{"formula": "Au2AgCu2Ga2", "sg": "C2/m", "xc": "DFT-LDA", "volume per atom [Å3/atom]": 14}
{"formula": "hexagonal Zr6GeSb2", "sg": "P-62c", "xc": "r2SCAN meta-GGA", "volume per atom [Å3/atom]": 22}
{"formula": "monoclinic ordered Cs0.5K0.5IO3", "sg": "Pm", "case": "(001) plane strained biaxially by -0.75%", "xc": "HSE06 hybrid DFT", "volume per atom [Å3/atom]": 19}
{"formula": "C28H14Cl2N4", "sg": "P-1", "experimental value": "volume 11.19 Å³/atom (274 K, diffraction)", "xc": "rVV10", "volume per atom [Å3/atom]": 11}
{"formula": "tetragonal BaSbTe2F", "sg": "P4/mmm", "xc": "r2SCAN meta-GGA", "volume per atom [Å3/atom]": 32}
{"formula": "monoclinic Al2Ge2O7", "sg": "C2/c", "experimental value": "volume 11.39 Å³/atom (diffraction)", "xc": "GGA-PBEsol", "volume per atom [Å3/atom]": 12}
{"formula": "cubic AgPt4U", "sg": "F-43m", "xc": "GGA-PBEsol", "volume per atom [Å3/atom]": 17}
{"formula": "trigonal ScGe2BiTe5", "sg": "P3m1", "case": "(0001) plane strained biaxially by -2%", "xc": "rev-vdW-DF2", "volume per atom [Å3/atom]": 29}
{"formula": "orthorhombic PdHf2N", "sg": "Cmcm", "xc": "HSE06 hybrid DFT", "volume per atom [Å3/atom]": 15}
{"formula": "Pt7Pd", "sg": "Fm-3m", "xc": "optB86b-vdW", "volume per atom [Å3/atom]": 15}
{"formula": "tetragonal W8V3Ti", "sg": "P-4m2", "xc": "PET-OMat-S (machine-learned potential)", "volume per atom [Å3/atom]": 17}
{"formula": "anti-ThCr2Si2-type BiGd2O2", "xc": "PET-OMat-S (machine-learned potential)", "volume per atom [Å3/atom]": 21}
{"formula": "monoclinic SnIBr2", "sg": "C2/m", "case": "(001) plane strained biaxially by -3%", "xc": "MACE-MPA-0+D3(BJ) (machine-learned potential)", "volume per atom [Å3/atom]": 41}
{"formula": "hexagonal ordered FrZn0.5Cd0.5As", "sg": "P-6m2", "case": "(0001) plane strained biaxially by +0.5%", "xc": "r2SCAN+D4+SOC", "volume per atom [Å3/atom]": 34}
{"formula": "La3CuSnSe7", "sg": "P63", "case": "+1% biaxial strain in the (0001) plane", "xc": "PET-OMAD-S (machine-learned potential)", "volume per atom [Å3/atom]": 26}
{"formula": "tetragonal Sn2ZnLu", "sg": "P4/nmm", "xc": "r2SCAN meta-GGA", "volume per atom [Å3/atom]": 22}